First-principles data

As measured, Cr23C6 (Fm-3m) has a band gap of 0 eV (metallic, no gap). According to DFT (r2SCAN), Cr23C6 in Fm-3m has a calculated band gap of 0.00 eV.
When Tl6SeI4 (P4/mnc) is measured, the band gap is 1.86 eV. According to an optimally tuned hybrid with spin-orbit coupling, Tl6SeI4 in P4/mnc (geometry from r2SCAN plus rVV10 nonlocal correlation) has a calculated band gap of 1.91 eV.
When ZrSe3 (P21/m) is measured, the optical gap is 1.2 eV (ZrSe3 type, optical absorption). At the G₀W₀@PBE level, ZrSe3 in P21/m (on the r2SCAN+rVV10 structure) shows a calculated band gap of 1.05 eV.
Measurements on NbI5 (phase not stated) find a band gap of 1.0 eV. At the G₀W₀@r2SCAN, plus r2SCAN's shift by spin-orbit coupling level, NbI5 in P-1 (geometry from r2SCAN plus rVV10 nonlocal correlation) shows a calculated band gap of 1.25 eV.
At the BLYP level, antifluorite Li2Te in Fm-3m shows a calculated band gap of 2.80 eV.
According to HSE06+D3, Na2SiO3 in Cmc21 has a calculated band gap of 5.93 eV.
In the lab, NbBr5 (phase not stated) shows a band gap of 2.0 eV. At the an optimally tuned hybrid with spin-orbit coupling level, NbBr5 in P-1 (geometry from r2SCAN plus rVV10 nonlocal correlation) shows a calculated band gap of 3.01 eV.
In experiments on AgNbO3 (Pbcm), the optical gap is 2.8 eV (roughly, at an unstated temperature, by optical absorption, on a polycrystal). At the r2SCAN+D4 level, AgNbO3 in Pbcm shows a calculated band gap of 2.04 eV.